Crystal  Symmetry  Case  Theory  Remark  Result  experiment
ordered In0.75Ga0.25P  P-43m  uniaxial strain ∥ [110]: -3.6%  PBEsol  -  elastic strain energy 10.05 meV/atom; uniaxial stress σ (positive in tension) -3.725 GPa  -
ZrTa5C6  P-3m1  uniaxial strain ∥ [11-20]: -1%  PBEsol  -  N(E) within ~0.4 eV of E_F 0.295 states/eV per atom; elastic strain energy 1.816 meV/atom; uniaxial stress σ (positive in tension) -5.155 GPa  -
AlB7N8  P-6m2  -  PBE+D3(BJ)  -  average volume per atom 9.9 Å³/atom  -
HfZrTi2S8  Pmm2  -  PBEsol  -  calculated band gap 0.00 eV  -
ordered Ta0.5Nb0.5N  C2  -  PBE0@PBE  -  calculated band gap 1.74 eV  -
SiO2  Fddd  +1% biaxial strain in the (001) plane  PBEsol  -  calculated band gap 5.56 eV  unstrained SiO2 (phase not stated): band gap 8.8 eV
Sr3Ni2O5  Immm  +2.4% biaxial strain in the (100) plane  vdW-DF2  doubtful  elastic strain energy 11.66 meV/atom; average of the two in-plane principal stresses (tension taken as positive) 4.628 GPa  -
In2S3  R-3c  +1% biaxial strain in the (10-10) plane  PBE  -  elastic strain energy 1.290 meV/atom; average of the two in-plane principal stresses (tension taken as positive) 0.982 GPa  -
ordered Si0.5Ge2.5P4  Pm  -  PBEsol  -  formation energy from the elements 0.20 eV atom⁻¹  -
In2Ga3As3Bi2  R3m  -  PBE+D3(BJ)  -  formation energy from the elements -0.02 eV atom⁻¹  -
ordered Sn0.5Si0.5C  P63mc  -2.4% equibiaxial strain in (0001)  r2SCAN  -  elastic strain energy 21.42 meV/atom; average of the two in-plane principal stresses (tension taken as positive) -11.31 GPa  -
Ti2NbN3  Immm  -  SCAN  -  calculated band gap 0.00 eV  -
YNi2B2C  I4/mmm  -  r2SCAN  -  N(E) within ~0.2 eV of E_F 0.475 states/eV per atom  -
ordered Ga0.5Al1.5O3  R-3  -  HSE06@PBE  -  calculated band gap 6.53 eV  Ga0.5Al1.5O3 (alloy, R-3c): band gap 7.88 eV (film, XPS energy-loss onset)
Cu2In2S3Se  C2  uniaxial strain ∥ [010]: +0.5%  PET-OMAD-S+D3(BJ) (machine-learned potential)  -  average volume per atom 20.9 Å³/atom  -
ordered Hf0.5Ti0.5Mo  P2/m  at 6 GPa  PBEsol  -  N(E) within ~0.2 eV of E_F 1.056 states/eV per atom  -